Simulation summary

Bi2Sb4Se3Te6 in Cm, atomically thin sheet, 1 layer by HSE12s => mean electron mass 0.11 electron masses
CaCo6As4 in P-6m2, Fe_Co (11-fold site), 1 in 18 by r2SCAN (remark: doubtful: the cells may be in different spin or electronic states, so their differences needn't come from the stated change) => substitution energy -0.64 eV
Sc10Ga3As3 in P-62m, Si_Ga, 1 in 6 by LDA (remark: doubtful: it includes the strain energy of another functional's geometry) => substitution energy -0.62 eV
GaI2 in C2, (100) surface, 12.4 Å film by r2SCAN => ionization potential 6.65 eV
(010)-oriented CuHg2InSe4 surface in Cm, 8.4 Å film by PBEsol+D3 => electron affinity 4.20 eV
FeSi-type RuSi in P213 by MN12-SX => theoretical widest gap near the Fermi level 0.989 eV, theoretical gap between filled and empty levels 0.989 eV [expt.: band gap = 0.26 eV (electrical transport)]
CdCN2 in R-3m, Mn_Cd, 6.25% Mn by HSE06+SOC => theoretical widest gap near the Fermi level 3.424 eV, theoretical gap between filled and empty levels 3.424 eV, net spin moment of the cell 4.999 μB, largest spin moment on one atom 4.565 μB, largest orbital moment on one atom, in size 0.001 μB
(001)-oriented AgBS2 surface in C2/c, 11.6 Å film by PBEsol => surface energy 0.40 J/m²
Ti3Ag3S8 in R-3m, neutral Xe interstitial, 28-atom cell, from the pure elements by PBEsol => defect formation energy 2.77 eV
Mg14GaSn in P-6m2, neutral Mg interstitial, 32-atom cell, from the pure elements by PBEsol (remark: doubtful: a label or description may not fit the structure that was computed) => defect formation energy 1.36 eV
Ta3Nb2VN3 in Cm by MS2 (remark: doubtful: it includes the strain energy of another functional's geometry) => energy of mixing from TaNbN and TaVN in the Cm structure 9.120 meV/atom
TaCo7 in Fm-3m, neutral V_Ta, 32-atom cell by PBEsol => density of states within about 0.4 eV of the Fermi level 1.218 states/eV per atom, spin polarisation near the Fermi level -48.10 %, net spin moment of the cell 37.9 μB, largest spin moment on one atom 1.749 μB
CoTiO3 in R-3 by MACE-MPA-0 (machine-learned potential) => volume 10.7 Å³ per atom [expt.: volume = 10.31 Å³/atom (diffraction)]
CaV2O5 in P2_1/m, H_O (next to 3 V), 1 in 20 by vdW-DF2 => net spin moment of the cell 0.998 μB, largest spin moment on one atom 1.245 μB
GaAl5N5P in Cm, C substituting for N (site 2 of 5), 1 in 15 by PBEsol (remark: doubtful) => net spin moment of the cell 0.333 μB, largest spin moment on one atom 0.045 μB
RbLi2YCl6 in R-3, neutral Li interstitial, 40-atom cell by r2SCAN => net spin moment of the cell 1 μB, largest spin moment on one atom 0.165 μB
Mg3Ir2Ag in P4/mmm by r2SCAN => density of states within about 0.2 eV of the Fermi level 0.286 states/eV per atom
SrCo4Ge6 in I-42m by r2SCAN => lattice constant a 6.317 Å, lattice constant c 8.528 Å, density 7.409 g/cm³, mean distance to the nearest neighbour 2.394 Å, shortest distance between two atoms 2.290 Å
Al2Se3 in I4_1md, Zn_Al, 1 in 16 by HSE06 (remark: doubtful: it includes the strain energy of another functional's geometry) => substitution energy 2.10 eV
MgZrPd2, (110)-oriented slab, about 9 Å thick, with Ga for the outermost Mg by PBEsol => mean distance to the nearest neighbour 2.688 Å, height between the outermost atoms 6.728 Å, distance from a replaced site to the nearest atom of the rest of the film 2.715 Å
NaLi3C2O6 in P-3m1 by PBEsol => energy of formation -1.76 eV per atom
InVO4-I, C_O (site 4 of 5), 1 in 16 by HSE06 (remark: doubtful: differences from other cells or methods may come from unequal k-meshes, smearings or other settings) => largest spin moment on one atom 0.929 μB
(001)-oriented Ca4PdIn surface in C2/c, 11.2 Å film by r²SCAN+SOC => work function 2.90 eV
DyAgSb2 in P4/nmm by MS-B86bl => density of states within about 0.2 eV of the Fermi level 0.929 states/eV per atom, spin polarisation near the Fermi level -67.11 %, largest spin moment on one atom 4.567 μB